[r2SCAN+rVV10] CoP3 skutterudite: volume per atom = 14 Å³ per atom [experimental value: volume 14.33 Å³/atom (diffraction)]
[r2SCAN meta-GGA] Li2SiN2 in I-42d: calculated density = 2.57 g/cm^3, energy relative to competing phases = 47 meV/atom, energy of cohesion = 4.55 eV/atom
[r2SCAN meta-GGA] AgCl in P3m1: calculated density = 5.00 g/cm^3, energy relative to competing phases = 40 meV/atom, energy of cohesion = 2.69 eV/atom [experimental value: AgCl (Fm-3m): cohesive energy 545 kJ/mol (heats of formation); AgCl (halite type, Fm-3m): density 5.55 g/cm³ (X-ray density)]
[r2SCAN meta-GGA] NbV2O6 in P42/mnm: energy change from FM to the most stable non-FM ordering = 35.8 meV per magnetic atom
[r2SCAN meta-GGA] tetragonal CuCo3Se4 in #121: volume per atom = 21 Å³ per atom
[r2SCAN meta-GGA] PbFCl-type EuBrF in P4/nmm: shear modulus = 23.8 GPa, elastic modulus (E) = 61 GPa
[HSE06 with spin-orbit coupling] SrCaSn in Pnma: Eg^dir − Eg (HSE06+SOC) = 0.00 eV
[r2SCAN meta-GGA] TaBe4C3 in R-3m: ΔEf = -0.4 eV/atom
[r2SCAN+rVV10] Tl2HgSb2Te5 in R3m: calculated density = 7.65 g/cm^3, energy relative to competing phases = 30 meV/atom, energy of cohesion = 2.55 eV/atom
[a learned potential, on a structure that the potential relaxed and DFT didn't] monoclinic CuSiS2 in #12: volume after relaxation with a machine-learning interatomic potential instead of DFT = 19.13 Å³ per atom, formation energy from a machine-learning potential on its own relaxed structure without DFT relaxation = -0.499 eV/atom, ML-potential decomposition energy (negative if stable, structure relaxed by the potential and not by DFT) = 104 meV/atom
[r2SCAN+U] orthorhombic CdMnOF2 in #24: largest atomic magnetic moment = 4.11 Bohr magnetons, saturation magnetic polarisation Js = 0.00 T, energy change from FM to the most stable non-FM ordering = -29 meV per magnetic atom
[r2SCAN meta-GGA] cubic CaRhAs in #198: ΔEf = -1.0 eV/atom